First-principles data

| compound | space group | case | theory | remark | result | experiment |
|---|---|---|---|---|---|---|
| cubic strontium difluoride | Fm-3m | (311) surface plane, thickness t = 5.3 Å | HSE06@PBE | - | IP 7.95 eV | SrF2 (Fm-3m): ionisation energy 10.96 eV (printed as work function, Fermi energy plus half the gap) |
| Al2GaIn2Sb5 | Imm2 | - | PET-OMat-S (machine-learned potential) | - | average volume per atom 32.6 Å³/atom | - |
| GaBaLi3Te4 | P-43m | V_Li× defect, pure-element reservoirs, 36-atom supercell | PBEsol | - | formation energy 1.16 eV | - |
| WGeSi | Cmcm | (001) surface plane, thickness t = 11.6 Å | PBEsol | doubtful: it includes the strain energy of another functional's geometry | surface energy γ 2.22 J/m² | - |
| CoFe | Imma | (001) surface, 11.9 Å film | PBE | - | magnetization M 2.22 μB/atom | - |
| face-centered cubic cobalt metal | - | Pt_Co defect, substituted fraction x = 1/27 | SevenNet-l3i5 (machine-learned potential) | - | energy of substitution -0.24 eV | - |
| TaNb3S4Se4 | P3m1 | - | r2SCAN+D3(BJ) | doubtful | mean density of states in a window of roughly ±0.4 eV centred on E_F 0.661 states/eV per atom | - |
| Sn2Ge2CSi7 | Cm | - | LDA | - | mean density of states in a window of roughly ±0.4 eV centred on E_F 0.151 states/eV per atom | - |
| HgRbF3 | Pm-3m | - | SevenNet-0 (machine-learned potential) | - | average volume per atom 19.9 Å³/atom | volume 17.86 Å³/atom (diffraction) |
| calcium boride (CaB6) | Pm-3m | (110) surface plane, thickness t = 8.8 Å | r2SCAN | - | surface energy γ 3.14 J/m² | - |
| MgKSb | P4/nmm | (100) surface plane, thickness t = 9.7 Å | vdW-DF-cx | - | IP 3.27 eV | - |
| monoclinic gallium(II) telluride | - | - | PBE+D3(BJ) | - | formation energy from the elements -0.32 eV/atom | formation enthalpy -78 kJ/mol (298 K, calorimetry) |
| GeSi3O8 | C2/m | N_O defect (site 1 of 3), substituted fraction x = 1/24 | PBEsol | - | a-axis length 8.504 Å; cell parameter along the b axis 5.485 Å; unit-cell edge length c 4.263 Å; mean distance between the dopant and its 3 nearest neighbours 1.828 Å; per-atom volume change ΔV/V_0 0.601 % | - |
| HfZrN2 | P4/mmm | (110) surface plane, thickness t = 9.1 Å | PBEsol | - | WF 2.22 eV | - |
| SnGeBi4Te8 | P-1 | P_Te defect (site 2 of 4), substituted fraction x = 1/16 | SevenNet-0 (machine-learned potential) | doubtful: it includes the strain energy of another functional's geometry | energy of substitution 1.19 eV | - |
| SnHfO4 | Cmmm | V_Hf× defect, periodic cell with 24 atoms | PBE | - | total magnetic moment per cell 3.967 μ_B; largest atomic spin magnetic moment 0.645 μ_B | - |
| MgZnCd2O4 | Amm2 | - | PBEsol | - | longitudinal sound velocity v_l (polycrystalline) 5.203 km s⁻¹; transverse sound velocity v_t of the polycrystalline aggregate 2.167 km s⁻¹; Θ_D (elastic) 303.5 K | - |
| Cr2Nb2CN | P4mm | (110) surface plane, thickness t = 8.6 Å | SevenNet-0 (machine-learned potential) | - | surface energy γ 1.96 J/m² | - |
| monoclinic gallia | - | (001) surface plane, thickness t = 16.9 Å | SevenNet-l3i5 (machine-learned potential) | - | surface energy γ 0.99 J/m² | - |
| germanium oxide (GeO2) | C2/m | - | PBE | - | shortest interatomic distance 1.724 Å | - |
| Ti4CN | I-4m2 | - | PBEsol | - | a-axis length 4.159 Å; unit-cell edge length c 8.802 Å; crystal density 4.744 g cm⁻³; mean nearest-neighbour (NN) spacing 2.057 Å; shortest interatomic distance 2.046 Å | - |
| molybdic oxide-II | - | F_O defect (site 2 of 3), 8.33% F-doped | r2SCAN+rVV10 | - | a-axis length 3.717 Å; cell parameter along the b axis 3.819 Å; unit-cell edge length c 7.170 Å; mean distance between the dopant and its 2 nearest neighbours 2.059 Å; per-atom volume change ΔV/V_0 -0.545 % | - |
| Mn2CaGe2 | I4/mmm | (100) surface plane, thickness t = 7.9 Å | PBEsol | - | calculated VBM–CBM gap 0.00 eV | - |
| Zn2SO | P4/mmm | - | HSE06 | - | calculated minimum direct band gap 2.572 eV | - |